Q: What does PBEsol give for CuNiNb₆ in I4/mmm, tetragonal?
A: The average volume per atom is 16 A^3/atom.

Task: estimate the PBEsol result for Pt₆Co₅W in Cmmm, orthorhombic.
Answer: average volume per atom 13 A^3/atom

Q: What does PBEsol give for Sc₆N₅ in C2/m, monoclinic?
A: The average volume per atom is 12 A^3/atom.

Task: estimate the EAM (force field) result for Ag6Al in C2/m.
Answer: average volume per atom 17 A^3/atom

Task: estimate the PBEsol result for InCu₂LaGe in P4/nmm, tetragonal.
Answer: average volume per atom 19 A^3/atom

In the lab, Cu (Fm-3m) shows a volume of 11.81 Å³/atom (diffraction).
Task: estimate the rev-vdW-DF2 result for 9R copper.
Answer: average volume per atom 12 A^3/atom

Task: estimate the r²SCAN+D3(BJ) result for Hf3ZrTi2S4Se8 in P1.
Answer: average volume per atom 23 A^3/atom

Q: What does HSE06+D3(BJ) give for Te₂P₂S in C2/m, monoclinic?
A: The average volume per atom is 21 A^3/atom.

Task: estimate the SevenNet-0 (machine-learned potential) result for Al₄Mn₄W₃CrMo₄ in P4̄3m, cubic (remark: not the ground state).
Answer: average volume per atom 14 A^3/atom

Q: What does r²SCAN give for MgAl2SeS3 in Cm?
A: The average volume per atom is 23 A^3/atom.

Task: estimate the CHGNet 0.3.0 (machine-learned potential) result for Fe₂Ba₃O₈ in R3̄m, rhombohedral.
Answer: average volume per atom 17 A^3/atom

Experiment gives CsO4I (Pnma) a volume of 21.20 Å³/atom (diffraction).
Q: What does MACE-MPA-0 (machine-learned potential) give for CsO₄I in I4₁/amd, tetragonal?
A: The average volume per atom is 25 A^3/atom.

When PtNa2O3 (C2/c) is measured, the volume is 11.23 Å³/atom (diffraction).
Q: What does MACE-MPA-0+D3(BJ) (machine-learned potential) give for PtNa₂O₃ in C2/m, monoclinic?
A: The average volume per atom is 11 A^3/atom.

Q: What does rVV10 give for V2CdBr6 in C2/m (remark: not the ground state)?
A: The average volume per atom is 27 A^3/atom.

Task: estimate the SevenNet-l3i5 (machine-learned potential) result for GaFe₃Ta₂ in P6₃/mmc, hexagonal.
Answer: average volume per atom 14 A^3/atom

Task: estimate the r²SCAN+SOC result for Zn₆Rh₃TaHf₂ in Cmm2, orthorhombic.
Answer: average volume per atom 15 A^3/atom

In the lab, TaCo3 (Pm-3m) shows a volume of 12.36 Å³/atom (diffraction).
Q: What does SevenNet-0 (machine-learned potential) give for TaCo3 in I4/mmm?
A: The average volume per atom is 12 A^3/atom.

As measured, TiGe2 (Fddd) has a volume of 15.97 Å³/atom (diffraction).
Task: estimate the PBEsol result for C54 titanium digermanide in Fddd, orthorhombic.
Answer: average volume per atom 16 A^3/atom

Q: What does PBEsol give for MoNb₅ in P4/mmm, tetragonal?
A: The average volume per atom is 17 A^3/atom.

Task: estimate the r²SCAN result for VPd7 in I4/mmm.
Answer: average volume per atom 15 A^3/atom

Task: estimate the PBEsol result for HgCd₂S₂Se in Cmc2₁, orthorhombic.
Answer: average volume per atom 26 A^3/atom

Task: estimate the HISS result for WCrTa₂N₂ in P4mm, tetragonal.
Answer: average volume per atom 11 A^3/atom

Q: What does r²SCAN+rVV10 give for In₄Ni₂LuY in Amm2, orthorhombic?
A: The average volume per atom is 20 A^3/atom.

Q: What does HSE06 give for Sr2Cu2Zn in C2/m?
A: The average volume per atom is 26 A^3/atom.

Task: estimate the r²SCAN+rVV10 result for Ni₃La₃Ge₂ in Cmcm, orthorhombic.
Answer: average volume per atom 22 A^3/atom

Q: What does PBEsol give for TaWMo2C4 in P3m1?
A: The average volume per atom is 10 A^3/atom.

Task: estimate the PET-OMAD-S (machine-learned potential) result for AuAsTe in C2/m.
Answer: average volume per atom 25 A^3/atom

Q: What does MACE-MPA-0 (machine-learned potential) give for ordered CuCoCl₃I₀.₅Br₀.₅ in P1, triclinic?
A: The average volume per atom is 31 A^3/atom.

Task: estimate the PET-OMat-S (machine-learned potential) result for PdAuIn4 in P4/mmm.
Answer: average volume per atom 24 A^3/atom

Task: estimate the PET-OMat-S (machine-learned potential) result for InAuLu in P6̄2m, hexagonal.
Answer: average volume per atom 22 A^3/atom

Q: What does r²SCAN+rVV10 give for MnGe₂ in I4/mcm, tetragonal?
A: The average volume per atom is 15 A^3/atom.

Q: What does r²SCAN+SOC give for GaTi₂C in R3̄m, rhombohedral?
A: The average volume per atom is 14 A^3/atom.